ZnMn₂O₃ (P4̄m2) was studied in HSE06, where its volume equals 12.7 Å³ per atom.
Within r²SCAN, MnCrF₆ (I4/mmm) is found to have a volume of 14.0 Å³ per atom.
Within r2SCAN+rVV10, CsLiCdTe₂ (I4̄m2) is found to have a volume of 33.3 Å³ per atom.
Within r²SCAN, CaMn2F6 (C2/c) is found to have a volume of 12.1 Å³ per atom.
Within r2SCAN+U+rVV10, CsNiBr3 (P63/mmc) is found to have a volume of 29.9 Å³ per atom. When it is measured, the volume is 29.66 Å³/atom (100 K, diffraction).
MnUO4 (R-3m) was studied in r2SCAN+rVV10, where its volume equals 11.7 Å³ per atom. Measurements on MnUO4 (Imma) find a volume of 13.06 Å³/atom (diffraction).
Within r²SCAN, YBO3 (R-3c) is found to have a volume of 11.9 Å³ per atom. In the lab, YBO3 (Cmcm) shows a volume of 10.89 Å³/atom (diffraction).
Within r²SCAN, Co₃B (Pnma) is found to have a volume of 9.2 Å³ per atom. As measured, it has a volume of 9.54 Å³/atom (diffraction).